Calculations on tetragonal CSe$_{2}$ in P4$_{2}$/mnm (relaxed from P41212) with r2SCAN+D3(BJ) yield a volume of 30.5 Å³ per atom.

Calculations on hexagonal CaMnPH in P6$_{3}$mc with DFT-LDA (remark: not the ground state; doubtful) yield a volume of 14.0 Å³ per atom.

Calculations on CuMnO2 in P-1 with DFT (PBEsol) yield a volume of 11.2 Å³ per atom. As measured, CuMnO2 (C2/m) has a volume of 11.38 Å³/atom (diffraction).

Calculations on trigonal Ca$_{2}$Al$_{2}$S$_{2}$Se$_{3}$ in P$\bar{3}$m1 with r2SCAN+D3(BJ) yield a volume of 24.5 Å³ per atom.

With HSE06 hybrid DFT, we obtain for orthorhombic Nb$_{5}$Pb in Cmmm (under biaxial strain of -1% in the (010) plane) a volume of 18.4 Å³ per atom.

With r2SCAN meta-GGA, we obtain for Pt3In in I4/mmm (+1.6% uniaxial strain along [110]) a volume of 16.4 Å³ per atom. As measured, unstrained Pt3In (Pm-3m) has a volume of 15.86 Å³/atom (diffraction).

Calculations on Ag5Al2 in I4/mmm with r2SCAN+SOC yield a volume of 16.5 Å³ per atom.

Calculations on Rh2AuGe in Fm-3m with SevenNet-0 (machine-learned potential) yield a volume of 15.3 Å³ per atom.